Within r²SCAN, Mn₄Fe₃Al (P4mm, no. 99) is found to have a magnetization M of 0.00 μB/atom.

Within r²SCAN+rVV10, PuNi₂Ga (P6₃/mmc, no. 194) is found to have a magnetization M of 0.00 μB/atom.

Within r²SCAN, U2Al (C2/m) is found to have a magnetization M of 0.00 μB/atom.

Within r²SCAN, InRu₂O₆ (P321, no. 150) is found to have a magnetization M of 0.00 μB/atom.

Within r²SCAN, Li3NbO4 (I-43m) is found to have a magnetization M of 0.00 μB/atom.

RbO₃ (P2₁, no. 4) was studied in r²SCAN (remark: the magnetic order is undecided), where its magnetization M equals 0.25 μB/atom.

Hg2W2O7 (P2/c) was studied in r²SCAN, where its magnetization M equals 0.00 μB/atom.

CoAl₆Sn₂ (P-62m, no. 189) was studied in r²SCAN, where its magnetization M equals 0.00 μB/atom.

Within r²SCAN, PbIn₂O₅ (Cmcm, no. 63) is found to have a magnetization M of 0.00 μB/atom.

Tl₄GeI₆ (P4/mnc, no. 128) was studied in r²SCAN+rVV10, where its magnetization M equals 0.00 μB/atom.

ordered CaTe₀.₇₅S₀.₂₅ (P-43m, no. 215) was studied in r²SCAN+rVV10, where its magnetization M equals 0.00 μB/atom.

Within HSE, AgTa₂Te₄ (Pm, no. 6) is found to have a magnetization M of 0.00 μB/atom.

Within r²SCAN, Y₁₁RuF₃₆ (P1, no. 1) is found to have a magnetization M of 0.00 μB/atom.

Within r²SCAN, CuBC4N4 (F-43m) is found to have a magnetization M of 0.00 μB/atom.

Within r²SCAN, C14 FeBe₂ is found to have a magnetization M of 0.71 μB/atom. In experiments on it, the net moment is 0.647 μB/atom (at 5 K, by magnetisation measurements).

Within r²SCAN, Mn₃Fe (Pmmm, no. 47) is found to have a magnetization M of 1.39 μB/atom.